Be$_{15}$CdSi$_{16}$As$_{16}$P$_{16}$ (space group #1) by r²SCANh → volume 18.0 Å³ per atom
LiLa2IrO6 (space group P21/c) by r2SCAN → volume 12.3 Å³ per atom; vs experimental value: volume 12.29 Å³/atom (diffraction)
naquite (FeSi), no spin by r2SCAN → volume 10.7 Å³ per atom
Gd8CoAl7O24 (space group P-1) by r2SCAN → volume 10.4 Å³ per atom
RbKTe$_2$ (space group #26) by r²SCAN+rVV10 → volume 36.8 Å³ per atom
K$_2$Te (space group #225) by r²SCAN+rVV10 → volume 44.7 Å³ per atom; vs experimental value: volume 46.50 Å³/atom (diffraction)
ZrNi$_4$Au (space group #216) by r2SCAN → volume 13.0 Å³ per atom
Be8Cd8Ge16SbP31 (space group P1) by r²SCANh → volume 20.0 Å³ per atom
CuInGeSe$_4$ (space group #82) by r2SCAN → volume 24.9 Å³ per atom
Bi2AlS4Cl (space group C2/m) by HSE06+D3 → volume 20.9 Å³ per atom
CrB-type ZrAl (space group Cmcm) by r2SCAN → volume 19.6 Å³ per atom
Ca$_6$ZnHf(BO$_3$)$_6$ (space group #148), no spin by r2SCAN → volume 11.1 Å³ per atom
Li$_4$Cu$_3$Mn$_5$O$_{16}$ (space group #8) by r2SCAN → volume 9.3 Å³ per atom
In7AlSb8 (space group F-43m) by HSE06+D3 → volume 32.7 Å³ per atom
AgZn$_3$InS$_5$ (space group #20) by r²SCAN+rVV10 → volume 21.1 Å³ per atom
Na$_3$W$_4$O$_{12}$ (space group #204) by r2SCAN → volume 11.9 Å³ per atom
RhCu$_2$ (space group #164) by vdW-DF-cx → volume 12.4 Å³ per atom
Hf$_3$NbMn$_8$ (space group #156) by r2SCAN → volume 15.6 Å³ per atom
Ba5Bi2O2 (space group Pnma) by r²SCANh → volume 36.0 Å³ per atom
Mg$_2$Ga$_2$Ti$_2$O$_9$ (space group #165), no spin by HSE06 → volume 10.0 Å³ per atom
zinc-blende CaTe by HSE06 → volume 44.7 Å³ per atom; vs experimental value: CaTe (Fm-3m): volume 31.93 Å³/atom (diffraction)
NiGaGe (space group #216) by r2SCAN → volume 14.8 Å³ per atom
Eu$_2$H$_3$I (space group #164) by r²SCAN+rVV10 → volume 18.0 Å³ per atom
Tl$_2$SeO$_4$ (space group #62) by r²SCAN+rVV10 → volume 18.1 Å³ per atom; vs experimental value: volume 18.91 Å³/atom (diffraction)